At the DFT-LDA level, InS (Fm-3m) shows an average DOS within approximately ±0.4 eV of the Fermi level of 0.455 states/eV per atom.
At the rev-vdW-DF2 level, a Bi-for-Te substitution (next to 6 Ge) in Ge2SbAlTe5 (P3m1) (1 of 20 replaced) shows a length of lattice vector a of 4.182 Å, a cell length c of 16.85 Å, a mean dopant-site bond length (CN = 6) of 2.965 Å and a relative change in volume per atom of -0.666 %.
At the SevenNet-0 (machine-learned potential) level, Ge3Si3N8 (Cc) shows an isotropic shear modulus μ (Hill approximation) of 98.62 GPa and an E_VRH of 250.6 GPa.
At the DFT-LDA level, IrCo (R-3m) shows a length of lattice vector a of 2.616 Å, a cell length c of 12.31 Å, a mass density of 17.15 g/cm^3, an average nearest-neighbor distance ⟨d_NN⟩ of 2.547 Å and a closest atom–atom distance of 2.547 Å.
At the GGA-PBEsol level, the (11-20) surface of CdZn3O4 (P3m1) (4.9 Å film) shows an ionization energy of 6.0 eV.
In experiments on ZnS (F-43m), the static permittivity is 8.9 (300 K, oscillator fit to infrared reflectivity). At the GGA-PBEsol level, zinc-blende ZnS shows a static dielectric constant of 9.
Measurements on bulk GaAs (sphalerite, F-43m) find a band gap of 1.43 eV (at Γ). According to HSE06@PBE, a (110)-oriented cubic GaAs surface (8.0 Å thick) has a calculated bandgap of 1.6 eV.
According to PBE+D3(BJ), GaAlIn2SSe3 (P3m1) (remark: doubtful: the cell and its end members may not have kept one structure) has an energy relative to the composition-weighted average of In2Ga2SSe3 and In2Al2SSe3 in their P3m1 forms of -9.478 meV atom⁻¹.
At the GGA-PBE level, the neutral In vacancy in Al3InAs4 (R3m) (32-atom simulation cell) shows a mean outward displacement of first-shell atoms from the defect site of -0.275 Å and a largest host-atom relaxation distance of 0.402 Å.
According to revPBE, LaB5P (P4mm) has an average DOS within approximately ±0.2 eV of the Fermi level of 0.275 states/eV per atom.
At the GGA-PBE level, BiPtY (F-43m) shows a heat of formation of -1.0 eV atom⁻¹.
At the GGA-PBEsol level, a neutral S vacancy (site 2 of 2) in Cd3S2Se (P31m) (36-atom cell) shows a mean outward displacement of first-shell atoms from the defect site of -0.243 Å and a largest host-atom relaxation distance of 0.627 Å.
At the GGA-PBE level, a (11-20)-oriented YLiS2 surface (R-3m) (7.7 Å thick) shows an ionization energy of 5.0 eV.
In experiments on SiO2 (amorphous), the mean surface energy is 0.259 J/m² (296 K, surface enthalpy, dried precipitated silica gel, heat of solution calorimetry). According to PBE+D3, a (100)-oriented SiO2 surface (I41/amd) (5.3 Å thick) (remark: doubtful: it includes the strain energy of another functional's geometry) has a surface energy of 1.5 J/m^2.
According to optB88-vdW, the (111) surface of Ru (Fm-3m) (19.6 Å film) has an average DOS within approximately ±0.2 eV of the Fermi level of 1.202 states/eV per atom.
According to HSEsol, a N-for-O substitution (6-fold site) in SnZrSr2O6 (I4/m) (16.7% N doping) has a calculated widest DOS gap near the Fermi level E_F of 3.421 eV, a total spin magnetic moment of the cell of 1 μ_B and a max. atomic spin moment m_s of 0.596 μ_B.
According to GGA-PBEsol, BiAgK2 (Cmcm) has a calculated bandgap of 0.8 eV.
At the SevenNet-0 (machine-learned potential) level, a neutral Ca-on-Mg antisite (site 2 of 2) in Mg4CaO5 (R-3m) (40-atom cell, μ_i = μ_i(pure element)) shows an energy of formation of 0.0 eV.
At the GGA-PBE level, a (11-20)-oriented OsMo surface (P-6m2) (9.6 Å thick) shows a work function of 3.9 eV.
According to MACE-MPA-0 (machine-learned potential), a (11-20)-oriented AlGa2P3 surface (P3m1) (5.8 Å thick) has a surface energy of 0.8 J/m^2.
At the r2SCAN meta-GGA level, a nanosheet of SnHfS2Se2 (Pm) (2-layer) (remark: doubtful) shows a work function of 6.1 eV.
At the PBEsol+D3(BJ) level, the (110) surface of rutile GeO2 (P42/mnm) (15.7 Å film) shows an electron affinity χ of 6.5 eV.
According to GGA-PBEsol, Ga16As15S (I-43m) has a length of lattice vector a of 11.40 Å.
Experimentally, GaSe (phase not stated) has an electron affinity of 3.35 eV. According to rev-vdW-DF2, a sheet of gamma-GaSe (R3m) (4 layers) (remark: doubtful) has an electron affinity χ of 4.4 eV.